[r2SCAN+rVV10] Al3FeSc2 in No. 166 (remark: doubtful): V/N = 17.0 Å3/atom
[HSE06@PBE] MoO3-II in P21/m, +1.6% uniaxial strain along [010]: calculated band gap = 3.30 eV; vs measured: unstrained MoO3 (orthorhombic alpha-MoO3, Pnma): band gap 3.2 eV
[MACE-MPA-0 (machine-learned potential)] ZrHfCa2O6 in No. 123: min. optical phonon freq. at Γ (imag. as negative) = -158.5 cm-1
[DFT-PBE] KB2C6 in No. 38, +1.5% uniaxial strain along [010], other dimensions held: electronic DOS in a window of about ±0.2 eV centered on the Fermi energy = 0.229 states/eV per atom, uniaxial stress σ (positive in tension) = 5.460 GPa
[PBE0] Sr2MgWO6 in I4/m: calculated band gap = 5.00 eV; vs measured: optical gap 3.6 eV (at room temperature, from the onset of optical absorption)
[DFT-PBE] SnHfZn2O6 in No. 146, -0.8% biaxial strain in the (10-10) plane: calculated direct band gap = 2.552 eV
[PET-MAD-S 1.6 (machine-learned potential)] TiAg2BaSe4 in No. 23, +2% biaxial strain in the (001) plane: E_strain = 4.419 meV per atom, average in-plane stress (σxx + σyy)/2 (tensile > 0) = 1.302 GPa
[AM05] TiSiO4 in No. 216 (remark: doubtful): hole effective mass (harmonic mean over directions) = 1.642 m₀
[DFT-PBEsol] Ni3Pd4 in No. 166, +1% biaxial strain in the (0001) plane: (0001) out-of-plane strain = -0.779 %
[DFT-PBE] ZnMg5O6 in No. 12: CBM effective mass = 0.32 m₀
[DFT-PBEsol] TiZrPb2O6 in No. 38 (remark: doubtful): CBM effective mass = 0.47 m₀
[DFT-PBEsol] Zr2AgScO6 in No. 121: CBM effective mass = 0.42 m₀
[PET-OMat-S (machine-learned potential)] Ti2CoMgO6 in No. 146 (remark: without LO-TO splitting): highest phonon wavenumber at q = 0 (without LO–TO splitting) = 679 cm-1
[HSE06@PBE] t-HfO2, +3% uniaxial strain along [100], other dimensions held: calculated direct band gap = 6.411 eV; vs measured: unstrained HfO2 (phase not stated): smallest direct gap 5.9 eV
[DFT-PBEsol] 2H-SiC in No. 186, -1.5% biaxial strain in the (10-10) plane (remark: without LO-TO splitting): highest phonon wavenumber at q = 0 (without LO–TO splitting) = 857 cm-1; vs measured: unstrained SiC (3-layer polytype, F-43m): highest zone-centre phonon 795 cm⁻¹ (Raman)
[DFT (LDA)] ordered AlAs0.75Sb0.25 in No. 8: formation energy = -0.40 eV atom⁻¹
[DFT-PBE] Co6GeSi5 in Pmm2, -2.25% uniaxial strain along [001]: magnetic moment per atom = 0.19 μB per atom
[DFT-PBE] KBaI3 in P4/mbm: V/N = 55.8 Å3/atom
[DFT-PBEsol] Sn2GeSe3 in No. 164, -1.5% biaxial strain in the (0001) plane: calculated band gap = 0.00 eV
[DFT-PBEsol] Ta2Hg2O7 pyrochlore (remark: doubtful): hole effective mass (harmonic mean over directions) = 1.229 m₀
[PET-OMat-S (machine-learned potential)] AgCuN in P63/mmc: second-order elastic constant C11 = 120.9 GPa, second-order elastic constant C12 = 272.2 GPa, second-order elastic constant C13 = 69.32 GPa, second-order elastic constant C33 = 106.4 GPa, second-order elastic constant C44 = 7.10 GPa
[HSE06@PBE] BaFCl in P4/nmm, on the lattice of PbFCl: calculated direct band gap = 6.516 eV
[DFT-PBEsol] wurtzite BeO, +1.6% biaxial strain in the (10-10) plane: min. optical phonon freq. at Γ (imag. as negative) = 317.1 cm-1
[GFN1-xTB (tight binding)] ZrSi5N8 in No. 82, on the lattice of GeSi5N8: CBM effective mass = 3.69 m₀
[PET-OMat-S (machine-learned potential)] InNi4Mn2Sb in No. 166 (remark: without LO-TO splitting): highest phonon wavenumber at q = 0 (without LO–TO splitting) = 213 cm-1
[DFT-PBE] kesterite SnMgCu2S4, +2% biaxial strain in the (001) plane: (001) out-of-plane strain = -2.557 %
[PW91] β-WB in Cmcm: electronic DOS in a window of about ±0.2 eV centered on the Fermi energy = 0.401 states/eV per atom, average band velocity magnitude at EF = 6.621 10⁵ m/s
[BLYP] body-centered cubic Rb (remark: doubtful: the pseudopotential, basis or grid may have caused an error): V/N = 77.7 Å3/atom; vs measured: volume 88.23 Å³/atom (77 K, diffraction)
[Stillinger-Weber (force field)] Cd5Hg2SeTe6 in Imm2, +3% biaxial strain in the (001) plane: E_strain = 10.76 meV per atom, average in-plane stress (σxx + σyy)/2 (tensile > 0) = 1.702 GPa
[DFT (LDA)] Ta4GaTe4Se4 in F-43m (remark: doubtful): electronic DOS in a window of about ±0.4 eV centered on the Fermi energy = 0.419 states/eV per atom
[DFT (r2SCAN)] MnRuSr3O7 in No. 107: calculated band gap on the k-point mesh, which may exceed the true gap (0 if below 0.1 eV) = 0.00 eV
[PET-OMat-S (machine-learned potential)] Os2ReYSi2 in No. 65: Hill-averaged shear modulus GH = 67.44 GPa, polycrystalline Young's modulus (Hill) = 183.1 GPa, Hill-averaged Poisson ratio = 0.357, longitudinal acoustic velocity (polycrystalline average) = 5.052 km/s, isotropic aggregate VS = 2.380 km/s, elastic-constant Debye temperature TD = 313.0 K